DFT results

formula	space group	experiment	method	theoretical band gap [eV]
potassium tetrachloropalladate(II)	C2/m, monoclinic	K2PdCl4 (P4/mmm): optical gap 1.83 eV (single crystal, 8 K, optical absorption)	r²SCAN+rVV10	1.91